formula & space group & case & measured & theory & remark & highest phonon wavenumber at q = 0 (without LO–TO splitting) [cm-1] \\
\hline
Mg$_{4}$SnGeO$_{8}$ & F-43m, cubic & - & - & r2SCAN+D3(BJ)-ATM & without LO-TO splitting & 783 \\
MoIr$_{3}$ & P6$_{3}$/mmc, hexagonal & +2.4% biaxial strain in the (11-20) plane, other dimensions held & - & PBEsol & without LO-TO splitting & 197 \\
Rb$_{3}$TlCl$_{4}$ & I4/mmm, tetragonal & - & - & rev-vdW-DF2 & without LO-TO splitting & 139 \\
LaScIn$_{2}$O$_{6}$ & R-3, rhombohedral & - & - & PBEsol & without LO-TO splitting & 581 \\
MgSe & R3m, rhombohedral & +3% uniaxial strain along [1-100] & - & PBEsol & without LO-TO splitting & 302 \\
Sb3AlSe2S2Te2 & Cm & - & - & PET-OMat-S+D3(BJ) (machine-learned potential) & without LO-TO splitting & 333 \\
MoRh$_{6}$Sn & P4/mmm, tetragonal & - & - & PBEsol & without LO-TO splitting & 243 \\
beta-As$_{2}$Te$_{3}$ & - & +1.6% biaxial strain in the (0001) plane & unstrained As2Te3 (R-3m): highest zone-centre phonon = 198.3 cm⁻¹ (powder, 295 K, Raman scattering) & BEEF-vdW & without LO-TO splitting & 185 \\
RbAgO2 & Pmmm & - & - & vdW-DF-C09 & without LO-TO splitting & 555 \\
MgCd$_{2}$Se$_{2}$Te & Imm2, orthorhombic & - & - & PBEsol & without LO-TO splitting & 276 \\
SnPbGe2Si8 & P1 & +2.4% biaxial strain in the (010) plane, other dimensions held & - & r2SCAN & without LO-TO splitting & 471 \\
ZrAgGa$_{2}$ & P4/mmm, tetragonal & +1.5% biaxial strain in the (001) plane & - & HSE06 & without LO-TO splitting & 215 \\